With LDA, we obtain for SrMoO4 [I41/a] (at 16 GPa) an average volume per atom of 11.9 A^3/atom. When SrMoO4 (I41/a) at ambient pressure is measured, the volume is 14.71 Å³/atom (diffraction).

With MACE-MPA-0 (machine-learned potential), we obtain for ordered Mg₀.₅Cd₀.₂₅Zn₀.₂₅S [P3m1, #156] (+2.4% (0001) biaxial strain, out-of-plane dimension fixed) an elastic strain energy of 10.20 meV/atom and a ⟨σ_∥⟩ (tension positive) of 2.789 GPa.

With HISS, we obtain for Co1 Fe2 Ni4 [Imm2, #44] (constrained to the Fe₂PtNi₄ lattice) a net magnetic moment μ of 1.64 Bohr magnetons per atom.

With TASK, we obtain for C1 In2 S1 [I-42d, #122] (under uniaxial strain of +4.5% in the [110] direction) a calculated smallest direct gap of 1.416 eV.